According to DFT (PBEsol), Be1 S4 Se2 Zn5 (space group P3m1) has a bulk modulus of 76 GPa. At the HSE06 hybrid DFT level, CaTaN2 (space group R-3m) shows a bulk modulus of 217 GPa. According to Stillinger-Weber (force field), Cd1 Hg3 S3 Te1 (space group Pmn21) has a bulk modulus of 59 GPa. At the HSE06 hybrid DFT level, Ga1 In2 La1 O6 (space group R-3) shows a bulk modulus of 134 GPa. According to PET-OMat-S (machine-learned potential), Al1 Mo1 N4 W2 (space group P3m1) has a bulk modulus of 256 GPa. According to DFT (PBEsol), Au1 Ba1 In3 (space group I4mm) has a bulk modulus of 53 GPa. According to DFT (PBEsol), Na1 Rb1 Sb2 Zn2 (space group P-3m1) has a bulk modulus of 28 GPa. According to DFT (PBEsol), NiCuIn (space group Imma) has a bulk modulus of 113 GPa. According to DFT (PBEsol), Cd2 Hg2 Se5 Zn1 (space group Cm) has a bulk modulus of 54 GPa. According to DFT (PBEsol), Mo3 Nb3 Pt2 (space group R32) has a bulk modulus of 252 GPa. According to DFT (PBEsol), Mg1 S2 Te1 Zn2 (space group Imm2) has a bulk modulus of 60 GPa. At the PET-OMAD-S (machine-learned potential) level, Ga2S2Te (space group I41md) shows a bulk modulus of 28 GPa. At the PET-OMAD-S (machine-learned potential) level, α-OsP4 (space group P21/c) shows a bulk modulus of 162 GPa. According to DFT (PBEsol), As4 Ga5 P1 (space group Imm2) has a bulk modulus of 72 GPa. According to DFT (PBEsol), NbTiVSi6 (space group Fmm2) has a bulk modulus of 170 GPa. According to PET-OMAD-S (machine-learned potential), A15 Mo3Pt has a bulk modulus of 269 GPa. At the DFT (PBEsol) level, NbGeP (space group P4/nmm) shows a bulk modulus of 168 GPa. According to DFT (PBEsol), Ge2 La2 N1 Sc2 (space group I4/mmm) has a bulk modulus of 85 GPa. According to DFT (PBEsol), As1 Nb1 Sc1 (space group P4/nmm) has a bulk modulus of 134 GPa. According to DFT (PBEsol), Ag1 O4 V1 Zn1 (space group I-4) has a bulk modulus of 64 GPa. According to PET-OMAD-S+D3(BJ) (machine-learned potential), CuAu-type CuGaS2 has a bulk modulus of 92 GPa. Experimentally, CuGaS2 (I-42d) has a bulk modulus of 97 GPa. According to DFT (PBEsol), Ba1 Ga1 Pt1 Zn2 (space group I4mm) has a bulk modulus of 69 GPa. At the DFT (PBEsol) level, Ag1 Cd1 Ge1 Na1 Se4 (space group I-4) shows a bulk modulus of 40 GPa. According to PET-MAD-S 1.6+D3(BJ) (machine-learned potential), At3 La1 (space group Cmcm) has a bulk modulus of 25 GPa. According to MACE-MPA-0 (machine-learned potential), Hf1 O8 P2 Sr1 (space group C2/m) has a bulk modulus of 62 GPa. At the DFT (PBEsol) level, Ag2 Mg1 S4 Si1 (space group I-42m) shows a bulk modulus of 68 GPa. According to DFT (PBEsol), fluorite CdF2 has a bulk modulus of 108 GPa. In the lab, CdF2 (Fm-3m) shows a bulk modulus of 100.53 GPa (fluorite, 295 K, isothermal, ultrasonic pulse). At the DFT (PBEsol) level, SrCuAgSnSSe3 (space group P1) shows a bulk modulus of 39 GPa. At the PET-OMAD-S (machine-learned potential) level, Si6 Ta1 Ti1 V1 (space group Fmm2) shows a bulk modulus of 158 GPa. At the HSE06 hybrid DFT level, Na2 S3 Sc1 Se1 Y1 (space group Pm) shows a bulk modulus of 49 GPa. According to SevenNet-0 (machine-learned potential), NaInSeTe (space group I212121) (remark: doubtful: it relaxed to a cell whose proportions differ from the given one's by over 8%) has a bulk modulus of 22 GPa. According to BEEF-vdW, Au3 Pt2 Sr1 (space group P6/mmm) has a bulk modulus of 100 GPa.